DFT results

[RPBE] AlAsInP [R3m, rhombohedral]: theoretical direct gap Eg,dir = 0.857 eV
[PBEsol] (110) zinc-blende AlSb surface, thickness t = 10.9 Å: theoretical direct gap Eg,dir = 1.145 eV; vs measured: bulk AlSb (F-43m): smallest direct gap 2.3 eV
[r2SCAN+D3(BJ)] S₂Se₄Sn₃ [P1̄, triclinic], 2D sheet, thickness 1 layer: theoretical direct gap Eg,dir = 1.636 eV
[WC] (110) anatase O₂Ti surface, thickness t = 4.0 Å: theoretical direct gap Eg,dir = 1.849 eV; vs measured: bulk O2Ti (anatase, I41/amd): smallest direct gap 3.5 eV
[HSE06] ordered Ge₀.₅Si₀.₅O₂ [P4̄2₁m, tetragonal]: theoretical direct gap Eg,dir = 4.877 eV
[HSE06@PBE] SiO2 [Pna21]: theoretical direct gap Eg,dir = 7.527 eV; vs measured: SiO2 (P42/mnm): optical gap 8.75 eV (single crystal, 290 K, optical absorption threshold)
[revPBE+D3] (110) zinc-blende SZn surface [F4̄3m, cubic], thickness t = 3.8 Å: theoretical direct gap Eg,dir = 2.893 eV; vs measured: bulk SZn (zinc blende, F-43m): band gap 3.68 eV (direct, bulk)
[HSE06@PBE] GaInSeTe [R3m, rhombohedral], 2D sheet, 3-layer-thick film: theoretical direct gap Eg,dir = 0.728 eV
[PBE] (001) alpha-NaO₃V surface [C2/c, monoclinic], thickness t = 5.6 Å: theoretical direct gap Eg,dir = 3.146 eV; vs measured: bulk NaO3V (C2/c): band gap 3.1 eV (powder, 295 K, diffuse reflectance)
[HSE06] Hf3SeS5 [P31m], sheet, 1 layer: theoretical direct gap Eg,dir = 2.603 eV; vs measured: bulk Hf3SeS5 (alloy, P-3m1): band gap 1.73 eV (300 K, optical absorption edge)
[PBEsol] (112̄0) MgO₂ surface [R3̄m, rhombohedral], thickness t = 6.3 Å: theoretical direct gap Eg,dir = 2.426 eV; vs measured: MgO2 (Pa-3): optical gap 4.41 eV (nanostructure, UV-Vis absorption)
[HSE06@PBE] (001) AlLiO₂ surface [P4₁2₁2, tetragonal], thickness t = 4.7 Å: theoretical direct gap Eg,dir = 5.114 eV
[PBE] (112̄0) FNSr₂ surface [R3̄m, rhombohedral], thickness t = 5.7 Å (remark: doubtful: the gap is so narrow that the bands may be crossed or inverted): theoretical direct gap Eg,dir = 0.174 eV
[optB88-vdW] Sb₂Se₂Te [R3m, rhombohedral], 2D sheet, 2-layer-thick film: theoretical direct gap Eg,dir = 0.459 eV
[PBEsol] (112̄0) GeSSnTe surface [R3m, rhombohedral], thickness t = 4.1 Å: theoretical direct gap Eg,dir = 1.287 eV
[r2SCAN+D4] AlBiS₃ [P3m1, trigonal], 2D sheet, 3-layer-thick film (remark: doubtful: the gap is so narrow that the bands may be crossed or inverted): theoretical direct gap Eg,dir = 0.431 eV
[HSE06@PBE] (112̄0) ordered Cd₀.₅Zn₀.₅Te surface [P3m1, trigonal], thickness t = 6.7 Å: theoretical direct gap Eg,dir = 2.582 eV
[PBE0+D3(BJ)] (010) AsIn₃Sb₂ surface [Imm2, orthorhombic], thickness t = 13.8 Å: theoretical direct gap Eg,dir = 1.381 eV
[HSE06@PBE] W3S4Se2 [Cm], sheet, 2 layers: theoretical direct gap Eg,dir = 2.044 eV
[HSE06@PBE] Ga₃LiNa₂S₃Se₃ [P31m, trigonal]: theoretical direct gap Eg,dir = 2.083 eV
[HSE06] (100) Cd₂MgO₆Zn₃ surface [C2, monoclinic], thickness t = 15.2 Å: theoretical direct gap Eg,dir = 2.219 eV
[PBEsol] Ge4SSeTe2 [Cm], (010) surface, 6.0 Å film (remark: doubtful): theoretical direct gap Eg,dir = 0.690 eV
[HSE03] ordered In₀.₅Al₀.₅P, (112̄0) surface slab, t_film ≈ 8 Å, surface ∥ parent {110}_cubic, outermost P → As: theoretical direct gap Eg,dir = 2.235 eV
[HSE06] (101) Ba₃O₆Sc₂ surface [I4/mmm, tetragonal], thickness t = 12.1 Å: theoretical direct gap Eg,dir = 3.950 eV
[HSE06@PBE] ordered Mg₀.₇₅Zn₀.₂₅S [P4/mmm, tetragonal]: theoretical direct gap Eg,dir = 2.757 eV
[HSE06@PBE] (112̄0) CdSSeZn surface [R3m, rhombohedral], thickness t = 6.0 Å: theoretical direct gap Eg,dir = 2.778 eV; vs measured: Cd0.5Zn0.5S0.5Se0.5 (wurtzite, P63mc): band gap 2.43 eV (film, 300 K, optical transmission)
[HSEsol] (111) Si-I surface, H-passivated thin film, t = 9.4 Å: theoretical direct gap Eg,dir = 2.517 eV; vs measured: bulk Si (diamond, Fd-3m): smallest direct gap 3.3 eV (300 K)
[HSE06] chalcopyrite AgGaSe₂: theoretical direct gap Eg,dir = 1.313 eV; vs measured: band gap 1.8 eV (chalcopyrite, 298 K)
[LDA] PbTe, (010) surface slab, about 8 Å thick, with selenium in place of the outermost tellurium: theoretical direct gap Eg,dir = 0.466 eV
[rev-vdW-DF2] ordered GaTe₀.₅Se₀.₅ [P6₃mc, hexagonal], 2D sheet, 2-layer-thick film: theoretical direct gap Eg,dir = 0.814 eV; vs measured: GaTe0.5Se0.5 (alloy, monoclinic, C2/m): band gap 1.8 eV (nanostructure, photoluminescence)
[optB86b-vdW] brucite MgH2O2 [P-3m1], sheet, 2 layers: theoretical direct gap Eg,dir = 3.011 eV
[HSE06] ClInO [Pmmn, orthorhombic], 2D sheet, thickness 1 layer: theoretical direct gap Eg,dir = 4.389 eV